PBE run on LiBeAs (space group P63/mmc) finished: second-order elastic constant C13 = 10.36 GPa, second-order elastic constant C33 = 45.91 GPa, second-order elastic constant C44 = 17.18 GPa, ν (Hill average) = 0.210, longitudinal acoustic velocity (polycrystalline average) = 5.479 km/s, polycrystalline transverse sound velocity = 3.319 km/s
PBEsol run on Os (space group P63/mmc) finished: second-order elastic constant C13 = 234.7 GPa, second-order elastic constant C33 = 894.1 GPa, second-order elastic constant C44 = 277.1 GPa, ν (Hill average) = 0.231, longitudinal acoustic velocity (polycrystalline average) = 5.975 km/s, polycrystalline transverse sound velocity = 3.533 km/s [observed: C13 217.8 GPa (single crystal, 300 K), C33 819.9 GPa (single crystal, 300 K), C44 270 GPa (single crystal), Poisson's ratio 0.253 (A3 (hcp)), longitudinal speed of sound 5750 m/s (polycrystal, 293 K), transverse speed of sound 3.34 km/s (hcp)]
LDA run on CuAu-ordered InGaSb2 (space group P-4m2) (remark: doubtful) finished: second-order elastic constant C13 = 38.61 GPa, second-order elastic constant C33 = 75.23 GPa, second-order elastic constant C44 = 32.95 GPa
PBE+D3(BJ) run on Al4TeSe2S (space group P3m1) finished: second-order elastic constant C13 = 9.90 GPa, second-order elastic constant C33 = 36.65 GPa, second-order elastic constant C44 = 8.75 GPa
rev-vdW-DF2 run on ScGaN2 (space group R-3m) finished: second-order elastic constant C13 = 92.67 GPa, second-order elastic constant C33 = 406.1 GPa, second-order elastic constant C44 = 76.99 GPa, ν (Hill average) = 0.294, longitudinal acoustic velocity (polycrystalline average) = 7.719 km/s, polycrystalline transverse sound velocity = 4.168 km/s
LAK run on wurtzite InP (space group P63mc) finished: second-order elastic constant C13 = 34.68 GPa, second-order elastic constant C33 = 143.0 GPa, second-order elastic constant C44 = 24.43 GPa, ν (Hill average) = 0.310, empirically predicted hardness HV = 4.365 GPa, longitudinal acoustic velocity (polycrystalline average) = 4.811 km/s [observed: InP (F-43m): Poisson's ratio 0.36, longitudinal speed of sound 5.13 km/s; InP (zincblende, F-43m): Knoop hardness 535 kgf/mm², or 5.25 GPa (300 K)]
PBE run on ScYBiAlO6 (space group R3) finished: second-order elastic constant C13 = 91.29 GPa, second-order elastic constant C33 = 184.6 GPa, second-order elastic constant C44 = 60.46 GPa, ν (Hill average) = 0.312, longitudinal acoustic velocity (polycrystalline average) = 6.141 km/s, polycrystalline transverse sound velocity = 3.207 km/s
PBE run on TiSiC2 (space group R3m) finished: second-order elastic constant C13 = 93.57 GPa, second-order elastic constant C33 = 359.5 GPa, second-order elastic constant C44 = 29.81 GPa, ν (Hill average) = 0.329, longitudinal acoustic velocity (polycrystalline average) = 8.799 km/s, polycrystalline transverse sound velocity = 4.438 km/s
r²SCAN+D3(BJ)-ATM run on InSc4N5 (space group I4/m) finished: second-order elastic constant C13 = 124.6 GPa, second-order elastic constant C33 = 386.1 GPa, second-order elastic constant C44 = 165.9 GPa
LDA run on SnPtS4 (space group P-3m1) finished: second-order elastic constant C13 = 36.94 GPa, second-order elastic constant C33 = 44.14 GPa, second-order elastic constant C44 = 24.60 GPa, ν (Hill average) = 0.258
PBEsol run on BAlAsN (space group P3m1) finished: second-order elastic constant C13 = 51.91 GPa, second-order elastic constant C33 = 342.1 GPa, second-order elastic constant C44 = 68.17 GPa, ν (Hill average) = 0.227, longitudinal acoustic velocity (polycrystalline average) = 8.239 km/s, polycrystalline transverse sound velocity = 4.897 km/s
LDA run on ZrTiCo2Bi2 (space group P-4m2) finished: second-order elastic constant C13 = 81.55 GPa, second-order elastic constant C33 = 269.7 GPa, second-order elastic constant C44 = 43.42 GPa, ν (Hill average) = 0.313, longitudinal acoustic velocity (polycrystalline average) = 4.681 km/s, polycrystalline transverse sound velocity = 2.443 km/s
PBE run on In2CO (space group P3m1) finished: second-order elastic constant C13 = 66.51 GPa, second-order elastic constant C33 = 121.0 GPa, second-order elastic constant C44 = 37.88 GPa, ν (Hill average) = 0.343, longitudinal acoustic velocity (polycrystalline average) = 4.743 km/s, polycrystalline transverse sound velocity = 2.321 km/s
PBE run on BeZnS2 (space group I-42d) finished: second-order elastic constant C13 = 59.08 GPa, second-order elastic constant C33 = 117.7 GPa, second-order elastic constant C44 = 60.54 GPa, ν (Hill average) = 0.256, longitudinal acoustic velocity (polycrystalline average) = 6.515 km/s, polycrystalline transverse sound velocity = 3.730 km/s
PBEsol run on IrCu (space group P4/mmm) finished: second-order elastic constant C13 = 227.4 GPa, second-order elastic constant C33 = 266.6 GPa, second-order elastic constant C44 = 117.4 GPa, ν (Hill average) = 0.357, longitudinal acoustic velocity (polycrystalline average) = 4.742 km/s, polycrystalline transverse sound velocity = 2.235 km/s
PBEsol run on ScInAl2O6 (space group R3) finished: second-order elastic constant C13 = 96.48 GPa, second-order elastic constant C33 = 253.5 GPa, second-order elastic constant C44 = 97.07 GPa, ν (Hill average) = 0.269, longitudinal acoustic velocity (polycrystalline average) = 7.888 km/s, polycrystalline transverse sound velocity = 4.432 km/s
r²SCAN+rVV10 run on AgAu3O2 (space group R-3m) finished: second-order elastic constant C13 = 82.05 GPa, second-order elastic constant C33 = 109.3 GPa, second-order elastic constant C44 = 2.60 GPa, ν (Hill average) = 0.463, longitudinal acoustic velocity (polycrystalline average) = 2.862 km/s, polycrystalline transverse sound velocity = 0.753 km/s
PBEsol run on SnSiO4 (space group I41md) finished: second-order elastic constant C13 = 156.4 GPa, second-order elastic constant C33 = 569.8 GPa, second-order elastic constant C44 = 98.14 GPa, ν (Hill average) = 0.307, longitudinal acoustic velocity (polycrystalline average) = 7.688 km/s, polycrystalline transverse sound velocity = 4.054 km/s
LDA run on SnSi4Ge5 (space group I-4) finished: second-order elastic constant C13 = 50.57 GPa, second-order elastic constant C33 = 136.3 GPa, second-order elastic constant C44 = 68.83 GPa, ν (Hill average) = 0.210, empirically predicted hardness HV = 8.573 GPa, longitudinal acoustic velocity (polycrystalline average) = 5.834 km/s
PBEsol run on CsKI2 (space group P-3m1) finished: second-order elastic constant C13 = 8.55 GPa, second-order elastic constant C33 = 22.23 GPa, second-order elastic constant C44 = 8.32 GPa, ν (Hill average) = 0.311, longitudinal acoustic velocity (polycrystalline average) = 2.260 km/s, polycrystalline transverse sound velocity = 1.183 km/s
PBE+D3(BJ) run on Al4Se3S (space group P3m1) finished: second-order elastic constant C13 = 9.68 GPa, second-order elastic constant C33 = 37.43 GPa, second-order elastic constant C44 = 8.56 GPa
r2SCAN run on hcp Pd finished: second-order elastic constant C13 = 130.6 GPa, second-order elastic constant C33 = 272.3 GPa, second-order elastic constant C44 = 25.05 GPa, ν (Hill average) = 0.422, longitudinal acoustic velocity (polycrystalline average) = 4.370 km/s, polycrystalline transverse sound velocity = 1.605 km/s [observed: Pd (Fm-3m): longitudinal speed of sound 4372 m/s (polycrystal, 293 K); Pd (cubic, Fm-3m): transverse speed of sound 2.005 km/s (0 K); Pd (fcc, Fm-3m): Poisson's ratio 0.39 (298 K, annealed)]
PBEsol run on Ba3Si2 (space group P43212) finished: second-order elastic constant C13 = 24.18 GPa, second-order elastic constant C33 = 63.05 GPa, second-order elastic constant C44 = 23.26 GPa, ν (Hill average) = 0.276, longitudinal acoustic velocity (polycrystalline average) = 3.455 km/s, polycrystalline transverse sound velocity = 1.921 km/s
PBEsol run on In2GaAlO6 (space group R3) finished: second-order elastic constant C13 = 118.6 GPa, second-order elastic constant C33 = 292.2 GPa, second-order elastic constant C44 = 75.28 GPa, ν (Hill average) = 0.313, longitudinal acoustic velocity (polycrystalline average) = 6.869 km/s, polycrystalline transverse sound velocity = 3.584 km/s